Bi4Sb [I4/mmm, no. 139] was studied in PBE, where its heat of formation equals 0.15 eV/atom.

ordered Sn0.4Ge0.6Se0.8Te0.2 [I4mm, no. 107] was studied in PET-MAD-S 1.6 (machine-learned potential), where its heat of formation equals -0.21 eV/atom.

Mo was studied in PBE, where its elastic stiffness coefficient c44 equals 104.2 GPa, its polycrystalline Poisson's ratio ν (Hill average) equals 0.297, its longitudinal sound speed in the polycrystalline material equals 6.436 km/s, its speed of sound (shear waves, polycrystal) equals 3.460 km/s and its Debye temperature from elastic constants equals 458.6 K. Experiment gives it a C44 of 109 GPa (body-centered cubic, quoted earlier experiment), a Poisson's ratio of 0.32 (isotropic), a longitudinal speed of sound of 6.25 km/s (polycrystal, 295 K), a transverse speed of sound of 3350 m/s (bcc) and a Debye temperature of 450 K (low-temperature value).

ordered Hg0.5Zn0.5S [Cm, no. 8] (uniaxial [010] strain of +3%) was studied in PBEsol, where its volume per atom equals 22.4 Å^3/atom.